formula; space group; case; functional; remark; result; experiment
Heusler MnRh2Ge; -; (110) face, 4.3 Å film; PBEsol; -; work function φ 4.7 eV; -
GeBi2Se2Te2; R3m; two-dimensional structure, 2 layers; rev-vdW-DF2; -; "nearest-neighbor distance averaged over all atoms 2.943 Å; separation of the outermost nuclei along the surface normal 24.42 Å; average interlayer distance d 13.55 Å"; -
Mo3Ru3Co; R3m; (11-20) face, 5.4 Å film; PBEsol; -; "mean density of states in a window of roughly ±0.2 eV centred on E_F 1.243 states/eV per atom; spin polarisation in the vicinity of the Fermi level -10.39 %; maximum local spin moment 0.959 Bohr magnetons"; -
VAlO3; R-3; -; PBEsol; doubtful; "mean density of states in a window of roughly ±0.4 eV centred on E_F 0.379 states/eV per atom; spin polarisation in the vicinity of the Fermi level 90.02 %"; -
Ta5NbN6; Pmm2; neutral N-site vacancy (site 3 of 4), 24-atom cell, from the pure elements; rev-vdW-DF2; doubtful: it includes the strain energy of another functional's geometry; E_f 5.2 eV; -
CdZnSb3I; Cc; -; PET-MAD-S 1.6+D3(BJ) (machine-learned potential); -; heat of formation -0.3 eV atom⁻¹; -
rock-salt NbC; Fm-3m; -; r²SCAN; -; mean atomic volume 11 Å3/atom; volume = 11.16 Å³/atom (diffraction)
ordered GaP0.5As0.5; P2; neutral Ga-site vacancy (site 4 of 4), 32-atom cell, from the pure elements; LDA; -; E_f 3.8 eV; -
WO3; Pm-3m; neutral O vacancy, 32-atom cell; r²SCAN; doubtful: the moment doesn't fit the electron count, so bands are partly filled on this k-mesh; "net spin magnetisation per cell 0.667 Bohr magnetons; maximum local spin moment 0.162 Bohr magnetons"; -
GeSSe; P3m1; -; PBE+D3(BJ); -; "unit-cell parameter a 3.498 Å; lattice parameter c 11.69 Å"; -
C; Fd-3m; (110) surface, 7.5 Å film, hydrogen-capped; r²SCAN; -; E_vac − E_VBM 3.2 eV; -
RuNiSi4; P4/mmm; Ru-site Au, 1 in 4; PBEsol; -; mean density of states in a window of roughly ±0.4 eV centred on E_F 0.261 states/eV per atom; -
GeSb2Te4 (GST124); -; neutral Te-site vacancy (next to 3 Ge and 3 Sb) in a sheet, 28-atom cell, from the pure elements; PET-OMat-S (machine-learned potential); -; E_f 1.3 eV; -
CsCNO; Pnma; (001) face, 11.2 Å film; PBEsol; -; "nearest-neighbor distance averaged over all atoms 1.662 Å; film thickness t from the outermost nuclear positions 10.00 Å; closest atom–atom distance 1.198 Å"; -
Ag (elemental silver); Fm-3m; -; MEAM (force field); -; mean atomic volume 17 Å3/atom; volume = 17.05 Å³/atom (293 K, diffraction)
ordered Hf0.75Zr0.25N; P4/mmm; neutral N-site vacancy (next to 2 Hf and 4 Zr), 32-atom cell, from the pure elements; PET-OMat-S (machine-learned potential); -; E_f 3.2 eV; -
BiS2 (bismuth disulfide); C2/m; (001) face, 22.0 Å film; PBE0@PBE; -; theoretical E_g^dir 2.707 eV; -
InGaAlAs3; P3m1; (11-20) surface, 8.3 Å film; HSE06; -; E_vac − E_CBM 3.7 eV; -
WTiO4; Cmmm; -; PBE; -; mean atomic volume 11 Å3/atom; -
InCu3O2; R-3m; (0001) face, 13.0 Å film; WC; doubtful: it includes the strain energy of another functional's geometry; surface energy γ 0.2 J/m²; -
ordered In0.5Ga0.5Te; R-3m; (11-20) face, 6.4 Å film; PBEsol; doubtful; closest atom–atom distance 2.601 Å; -
wurtzite aluminum antimonide; -; (11-20) face, 8.7 Å film; r²SCAN; -; E_vac − E_VBM 5.3 eV; AlSb (F-43m): ionisation energy = 5.2 eV
α-cristobalite silicon dioxide; -; (001) face, 6.9 Å film; LDA; -; "nearest-neighbor distance averaged over all atoms 1.579 Å; film thickness t from the outermost nuclear positions 5.644 Å; closest atom–atom distance 1.520 Å"; -
SiTiN2; R-3m; (11-20) face, 8.3 Å film; PBEsol; -; mean density of states in a window of roughly ±0.2 eV centred on E_F 0.394 states/eV per atom; -
NbVN2; P3m1; (11-20) face, 4.6 Å film; PBEsol; -; surface energy γ 1.6 J/m²; -
InAl2As3; Imm2; -; SCAN; doubtful: it includes the strain energy of another functional's geometry; heat of formation -0.5 eV atom⁻¹; -
HgSnSe3; P3m1; sheet, 2 layers; LDA; -; mean density of states in a window of roughly ±0.2 eV centred on E_F 0.451 states/eV per atom; -
NbS2 (niobium disulphide); -; neutral S-site vacancy in a sheet, 36-atom cell; PBE; -; "separation of the outermost nuclei along the surface normal 3.365 Å; avg. 1NN radial relaxation around the defect (+ outward, − inward) 0.446 Å; maximum host-atom displacement 0.461 Å"; -
NbWTi2O8; Cm; -; r²SCAN; -; mean atomic volume 12 Å3/atom; -
cubic zinc telluride; -; -; PBE; -; mean atomic volume 29 Å3/atom; volume = 28.08 Å³/atom (diffraction)
In4AsSb2P; Pm; -; LDA; -; mean atomic volume 30 Å3/atom; -
ordered MgS0.5Te0.5; P3m1; (11-20) face, 10.7 Å film; LDA; -; E_vac − E_CBM 3.3 eV; -